Computed values

Co₅Mn₃Te₈ in P4̄m2, #115 was studied in r²SCAN, where its magnetic moment equals 0.0 Bohr magnetons per atom.
Experimentally, AlN (P63mc) has a band gap of 6.2 eV (2H, direct). wurtzite aluminium nitride was studied in G0W0 from r²SCAN, where its lowest direct QP gap from one-shot GW starting from r2SCAN equals 6.36 eV and its r2SCAN-based G0W0 direct–fundamental gap difference equals 0.00 eV.
Co2S2BrCl in Pmm2 was studied in r²SCAN+rVV10, where its mass per unit volume equals 4.42 g/cc, its formation energy with respect to competing phases equals 74 meV atom⁻¹ and its cohesive energy equals 3.76 eV/atom.
Within HSEsol, Cs4Sb2I3Cl9 in P4/nmm is found to have an average volume per atom of 36 Å³ per atom.
Experiment gives Ni2SiO4 (Pnma) a density of 4.917 g/cm³ (olivine, 298 K, X-ray diffraction). Within r²SCAN+U, liebenbergite (dinickel orthosilicate) is found to have a mass per unit volume of 4.89 g/cc and a formation energy with respect to competing phases of -8 meV atom⁻¹.
Within r²SCAN, C₂KNa in Pnma, #62 is found to have an average volume per atom of 19 Å³ per atom.
CuHgO2 in I41/a was studied in a learned potential, which relaxed it where DFT didn't, where its relaxed volume (MLIP only) equals 12.45 Å³ per atom, its formation energy of the structure optimised solely with a machine-learnt potential equals -0.573 eV/atom and its MLIP hull distance at the MLIP-optimized geometry equals 35 meV atom⁻¹.
Within r²SCAN+rVV10, GdCl₂ (gadolinium(II) chloride) in P6₃/mmc, #194 is found to have a mass per unit volume of 4.86 g/cc and a cohesive energy of 4.73 eV/atom.
Within r²SCAN+U, Co₄Li₅O₉ in P3̄m1, #164 is found to have a mass per unit volume of 4.75 g/cc, a formation energy with respect to competing phases of 48 meV atom⁻¹ and a density of states at the Fermi level of 0.15 per eV per atom.
Within r²SCANh, BeClF in P4₁, #76 is found to have an enthalpy of formation of -2.6 eV/atom.
Within GGA-PBE, Bi₂O₃ (bismuth trioxide) in P4₂/nmc, #137 is found to have a magnetic moment of 0.0 Bohr magnetons per atom.
FeRh₂Zn in Fm3̄m, #225 was studied in r²SCAN, where its enthalpy of formation equals -0.4 eV/atom.
Within r²SCAN, K₂MnCl₆ (potassium hexachloromanganate(IV)) in Fm3̄m, #225 is found to have an enthalpy of formation of -1.7 eV/atom.
MnPdCuGe in I-4m2 was studied in r²SCAN, where its mass per unit volume equals 8.74 g/cc, its cohesive energy equals 3.99 eV/atom and its density of states at the Fermi level equals 0.317 per eV per atom.
Within r²SCAN, CuGeY in P6₃/mmc, #194 is found to have a calculated energy band gap of 0.0 eV.
Within r²SCAN, Al₂MnRe in P4mm, #99 is found to have an enthalpy of formation of -0.2 eV/atom.
Ag₂Fe₄S₅Se₂ in C2, #5 (transition: Néel) was studied in r²SCAN fit to orders, Monte Carlo, where its Néel temperature from energy mapping equals 911 K.
In experiments on SrFeO3 (Pm-3m), the ordered moment is 2.7 μB (cubic perovskite, for Fe, spiral order, near-stoichiometric oxygen) and the saturation moment per atom is 0.7 μB (in a saturating field, 4 K, pulsed-field magnetization along [111]). cubic perovskite strontium ferrate(IV) in Pm3̄m, #221 was studied in r²SCAN, where its highest magnetic moment on any atom equals 3.18 Bohr magnetons, its saturation magnetization equals 0.81 T and its unsigned degree of spin polarisation at EF equals 10 %.
CaPm4S4 in P3m1 was studied in r²SCAN+rVV10 (remark: 4f moments left out), where its highest magnetic moment on any atom equals 0.08 Bohr magnetons, its saturation magnetization equals 0.00 T, its unsigned degree of spin polarisation at EF equals 19 % and its min(E_non-FM) − EFM equals 77 meV per magnetic atom.
Experiment gives Cl3CrK (phase not stated) a formation enthalpy of -203.7 kcal/mol. Cl₃CrK in Cc, #9 was studied in r²SCAN+U, where its enthalpy of formation equals -1.7 eV/atom.
Within LDA, NPbTi₆Tl in P3m1, #156 is found to have a magnetic moment of 0.0 Bohr magnetons per atom.
Within the learned potential PET-OMATPES, at its own relaxed structure and not DFT's, CoFI₃K₂ in P2₁/m, #11 is found to have a mean atomic volume of the MLFF-optimized structure of 37.50 Å³ per atom, a formation energy from a machine learning potential at its own optimized geometries of -1.518 eV/atom and a MLIP energy above competing phases (MLIP-relaxed structures) of 45 meV atom⁻¹.
Within r²SCAN+U, CaMn3Si4O12 in Im-3 is found to have a magnetic moment of 0.2 Bohr magnetons per atom.
Within r²SCAN, Au₂P₂Tl in Cmcm, #63 is found to have a mass per unit volume of 10.31 g/cc, a formation energy with respect to competing phases of -75 meV atom⁻¹, a cohesive energy of 3.34 eV/atom and a density of states at the Fermi level of 0.29 per eV per atom.